Simulation summary

SevenNet-0 (machine-learned potential) gives Na2LaYS4 [No. 10] a volume of 24 Å^3/atom.

CHGNet 0.3.0 (machine-learned potential) predicts that Ba2MnP2O8 [No. 12] (+0.8% (001) biaxial strain) has a volume of 17 Å^3/atom. Experimentally, unstrained Ba2MnP2O8 (P21/c) has a volume of 14.89 Å³/atom (diffraction).

GGA-PBEsol gives La3Cu [Pnma] a DOS near EF (about ±0.4 eV) of 1.290 states/eV per atom.

LAK predicts that GaB2N2As [No. 42] has a theoretical Eg of 1.3 eV.

GGA-PBEsol predicts that RuPtAl2 [No. 123] has a DOS near EF (about ±0.2 eV) of 0.172 states/eV per atom, a mean Fermi speed of 7.646 10⁵ m/s, a modulus of rigidity (Hill average) of 121.1 GPa, a Hill-averaged Young's modulus of 306.9 GPa, a C11 of 379.6 GPa and a C12 of 135.6 GPa.

r²SCAN predicts that CuCo2GaTe4 [I-42m] (remark: not the ground state; doubtful) has a DOS near EF (about ±0.2 eV) of 0.797 states/eV per atom.

GGA-PBEsol predicts that InAl3Se2Te4 [No. 44] has a formation energy from the elements of -0.2 eV/atom.

MACE-MPA-0 (machine-learned potential) gives TaCr2C2 [No. 166] a modulus of rigidity (Hill average) of 126.1 GPa, a Hill-averaged Young's modulus of 325.8 GPa, a C11 of 490.6 GPa, a C12 of 126.9 GPa, a C13 of 159.7 GPa and a C33 of 478.5 GPa.

WC predicts that rock-salt LuBi [Fm-3m] (-0.5% uniaxial strain along [001]) has a theoretical Eg of 0.0 eV. Measurements on unstrained LuBi (Fm-3m) find a band gap of 0 eV (metallic, no gap).

rMS-RPBEl predicts that NbMoCr2C2 [No. 6] has a volume of 11 Å^3/atom.

r²SCAN+D3(BJ) gives TaMo3Se6Te2 [No. 156] a formation energy from the elements of -0.6 eV/atom.

rev-vdW-DF2 gives CuGaSTe [No. 160] (remark: without LO-TO splitting) a highest-frequency Γ mode without LO–TO splitting of 249 cm^-1.

r²SCAN+D3(BJ) predicts that RuN3O3Br [No. 186] has a volume of 18 Å^3/atom.

GGA-PBEsol gives Pb2BeZnSe4 [Pmmm] a formation energy from the elements of -0.2 eV/atom.

HSE gives TlCrIO6 [No. 5] (spin spiral with a rotation angle of 120°) a magnetic moment of 0.0 μ_B/atom.

rVV10 gives C16H10HgN4O2 [No. 2] (pressure: 2 GPa) an electron band mass of 0.76 m_0.

HSE gives NiPtBi3 [P21/m] (+1.5% uniaxial strain along [001], other dimensions held) a DOS near EF (about ±0.2 eV) of 0.407 states/eV per atom, a strain energy per atom of 1.298 meV per atom and a uniaxial stress (tension positive) of 1.263 GPa.

GGA-PBEsol gives Pd2Pt6In [No. 44] a formation energy from the elements of -0.2 eV/atom.

GGA-PBEsol gives TiMoRu2 [No. 123] (-0.8% (100) biaxial strain) a volume of 14 Å^3/atom.

MACE-MPA-0 (machine-learned potential) gives Ca4TaNbO9 [P3c1] a volume of 14 Å^3/atom.

r²SCAN gives Gd2HgPtAl8Ge4 [C2/m] a volume of 20 Å^3/atom.

MS-PBEl predicts that Ru3Al4 [No. 166] has a DOS near EF (about ±0.2 eV) of 0.415 states/eV per atom.

GGA-PBEsol gives Pt2In [Fm-3m] (at 15 GPa) a volume of 18 Å^3/atom.

GGA-PBEsol predicts that Zr3AlO [No. 63] has a DOS near EF (about ±0.2 eV) of 0.568 states/eV per atom, a modulus of rigidity (Hill average) of 74.15 GPa, a Hill-averaged Young's modulus of 190.4 GPa, a Poisson's ratio from the Hill-averaged bulk and shear moduli of 0.284, a polycrystalline longitudinal sound velocity of 6.271 km/s and a transverse sound velocity vt of the polycrystalline aggregate of 3.447 km/s.